HSE06 predicts that YCd4SbO4 (space group P4/mmm) (under 7.5 GPa) has a calculated smallest direct gap of 1.057 eV.

HSE06 gives 4H-SiC (space group P63mc) (started as P63mc) a calculated smallest direct gap of 4.405 eV. Experiment gives SiC (cubic, F-43m) a smallest direct gap of 6.0 eV (300 K).

PBE predicts that ordered Hf0.75Zr0.25O2 (space group Amm2) has a calculated smallest direct gap of 4.511 eV.

PBE+D3(BJ) gives MoSSe (space group P-6m2) (ε_biax = -0.8% in the (0001) plane) a calculated smallest direct gap of 0.985 eV.

GW (G₀W₀@PBE) predicts that SnGeSi2O8 (space group Immm) has a calculated smallest direct gap of 4.729 eV.

HSE06@PBE predicts that ordered Mg0.25Cd0.25Hg0.5Te (space group Pmm2) (uniaxially strained by -1.5% along [001]) has a calculated smallest direct gap of 0.981 eV.

LAK predicts that ordered In0.4Ga0.4Al0.2P (space group Cm) has a calculated smallest direct gap of 2.369 eV.

HSE06@PBE gives CaCO3 (space group Pnma) (ε_biax = -0.8% in the (001) plane) a calculated smallest direct gap of 6.989 eV.

optB88-vdW gives WMo3O12 (space group Pm) (+2% uniaxial strain along [100]) a calculated smallest direct gap of 2.618 eV.

r2SCAN gives KLiTa2O6 (space group R3) (-0.75% biaxial strain in the (0001) plane) a calculated smallest direct gap of 3.530 eV.

HSE06@PBE gives ZrSi3O8 (space group R3m) (under 1.5 GPa) a calculated smallest direct gap of 6.130 eV.

HSE06@PBE gives GeSi3O8 (space group C2) (-1.2% uniaxial strain along [010]) a calculated smallest direct gap of 6.749 eV.

PBE0@PBE predicts that ordered Na0.25Li0.75Ta0.5Nb0.5O3 (space group Cm) (ε_biax = +3% in the (001) plane) has a calculated smallest direct gap of 6.310 eV.

PBE0@PBE gives AlGe2TaO6 (space group Fm-3m) (under 4 GPa) a calculated smallest direct gap of 3.796 eV.

GW (G₀W₀@PBE) gives cubic perovskite SrTiO3 (under 1.5 GPa) a calculated smallest direct gap of 3.696 eV. In the lab, SrTiO3 (Pm-3m) at ambient pressure shows a smallest direct gap of 3.85 eV (spectroscopic ellipsometry at room temperature).

PBEsol gives ordered Sn0.125Si0.875C (space group Pm) ([010], [100] shear strain component = +1.5%) a calculated smallest direct gap of 1.518 eV.

PBE+D3(BJ) predicts that ordered MgCl1.5Br0.5 (space group P3m1) has a calculated smallest direct gap of 4.607 eV.

GLLB-SC predicts that indium aluminum arsenide (In2AlAs3) (space group I-4m2) (uniaxially strained by -2% along [110]) has a calculated smallest direct gap of 0.836 eV.

PW91 predicts that HfSiC2 (space group P3m1) has a calculated smallest direct gap of 0.941 eV.

HSE06@PBE predicts that zinc gallium sulfide (ZnGa2S4) (space group I-42m) has a calculated smallest direct gap of 3.136 eV.

GLLB-SC predicts that Se (space group P3_121) (ε_biax = -2.4% in the (0001) plane) has a calculated smallest direct gap of 0.568 eV. When unstrained Se (P3221) is measured, the smallest direct gap is 1.95 eV (at an unstated temperature).

HSE06@PBE predicts that ordered In0.5Ga0.5S0.5Se0.5 (space group P3m1) has a calculated smallest direct gap of 1.211 eV.

PBE predicts that ordered Ge0.375Si0.625 (space group Amm2) has a calculated smallest direct gap of 0.562 eV.

HSE06@PBE gives gallium aluminum oxide (GaAlO3) (space group Cm) a calculated smallest direct gap of 5.177 eV. Measurements on GaAlO3 (alloy, R-3c) find a band gap of 6.45 eV (film, XPS energy-loss onset).

PBEsol gives an isolated sheet of HfSSe a calculated smallest direct gap of 1.526 eV.

HSEsol gives TiSn2S5Se (space group P3m1) (uniaxially strained by +0.75% along [0001]) (remark: doubtful: the step to a band edge, which was taken from another method's bands, may not hold here) a calculated smallest direct gap of 0.896 eV.

HSE06@PBE gives Zr3Ge3N8 (space group Imm2) a calculated smallest direct gap of 2.111 eV.

RPBE+SOC gives Ge3S2Se (space group P-3m1) (remark: doubtful: the gap is so narrow that the bands may be crossed or inverted) a calculated smallest direct gap of 0.086 eV.

AM05 predicts that cadmium sulfide (CdS) (space group P6_3mc) (constrained to the CdSe lattice) has a calculated smallest direct gap of 0.970 eV. Measurements on unstrained CdS (P63mc) find a band gap of 2.4 eV (bulk).

PBE0@PBE gives Ga2AsN (space group Cm) a calculated smallest direct gap of 1.835 eV.

GW (G₀W₀@PBEsol) predicts that zincblende BeSe (space group F-43m) (uniaxially strained by -1% along [110]) has a calculated smallest direct gap of 5.699 eV. Experiment gives unstrained BeSe (zincblende, F-43m) a smallest direct gap of 5.5 eV (direct gap at zone centre).

GW (G₀W₀@PBE) predicts that ordered WS0.25Se1.75 (space group Pm) ([010], [001] shear strain component = +3.6%) has a calculated smallest direct gap of 1.444 eV.